Within r2SCAN meta-GGA, a (001)-oriented film of BaSi (roughly 10 angstroms thick) is found to have a work function φ of 2.5 eV.
Within DFT (PBE), a neutral native Ca interstitial in CaPbB4C4 [I422] (supercell size: 40 atoms, reference: pure elements) is found to have an energy of formation of 1.8 eV.
Within DFT (PBEsol), a neutral vacant As site (site 2 of 3) in Al6PAs3Sb2 [Pmm2] (24-atom supercell) (remark: doubtful) is found to have a cell spin magnetic moment of 0.333 μB and a maximum spin magnetic moment on a single atom of 0.061 μB.
the (110) tetragonal AgGaS2 surface (6.0 Å thick film) was studied in PBE+D3(BJ), where its VBM depth below vacuum equals 6.0 eV.
Experimentally, GaSe (P-6m2) has an ionisation energy of 5.4 eV (ultraviolet photoemission in ultrahigh vacuum). A sheet of gamma-GaSe [R3m] (3 layers) was studied in PBE+D3(BJ), where its VBM depth below vacuum equals 5.3 eV.
A neutral vacant In site in LaIn3 [Pm-3m] (32-atom supercell) was studied in r2SCAN meta-GGA, where its average outward displacement of the defect's nearest neighbors equals -0.021 Å and its maximum host-atom displacement equals 0.039 Å.
A two-dimensional structure of TiCrTe4 [C2/m] (2-layer slab) was studied in rev-vdW-DF2, where its work function φ equals 5.1 eV.
Within DFT (PBEsol), neutral Li on the Sb site in Li3Sb [Pm-3m] (32-atom supercell, Li-rich conditions) is found to have an energy of formation of -1.2 eV.
Within rev-vdW-DF2, WSeTe [P-6m2] is found to have a cell length a of 3.415 Å and a c of 13.62 Å.
Within r²SCAN+rVV10, PdNi2 [P-3m1] is found to have a DOS within ~0.4 eV of EF of 1.142 states/eV per atom, a spin polarisation near the Fermi level of -72.30 % and a maximum spin magnetic moment on a single atom of 0.858 μB.
Within rev-vdW-DF2, a S dopant on a Te site (site 1 of 4) in ordered W0.25Mo0.75SeTe [P3m1] (1-in-16 replacement) is found to have a substitution energy of -1.2 eV.
Experiment gives undoped AgBiS2 (alloy, Fm-3m) a band gap of 0.98 eV (295 K, UV-Vis-NIR absorption). Within DFT (PBE), a neutral native Ag interstitial in AgBiS2 [R-3m] (28-atom supercell) is found to have a calculated largest Eg near the Fermi energy of 0.303 eV and a calculated E_gap (HOMO-LUMO) of 0.000 eV.